Simulation summary

K2AuCoO4 (Pm); r2SCAN; magnetization M: 0.0 μB per atom
NiP (Cmcm); AM05; average volume per atom: 12 Å³/atom [lab value: NiP (Pbca): volume = 12.72 Å³/atom (diffraction)]
AgCuAl2Se4 (I-42m); PBEsol; enthalpy of formation: -0.6 eV per atom
Y2Sc2InN5 (Immm); PET-OMat-S (machine-learned potential); enthalpy of formation: -1.4 eV per atom
In5N4P (R3m), -1.5% uniaxial strain along [0001]; r²SCAN+D4; average volume per atom: 17 Å³/atom
V2Mn3 (I4/mmm); AM05; average volume per atom: 11 Å³/atom
ZrSn2Te6 (R-3); LDA; electronic density of states near the Fermi level (within about 0.2 eV): 0.764 states/eV per atom; G_VRH: 8.69 GPa; Young's modulus (Voigt–Reuss–Hill average): 24.37 GPa; c11: 66.04 GPa; c12: 32.26 GPa; c13: 33.44 GPa
CdHgZnSe3 (P3m1); Stillinger-Weber (force field); lowest optical-branch frequency at the BZ center (negative for an imaginary mode): 49.83 cm⁻¹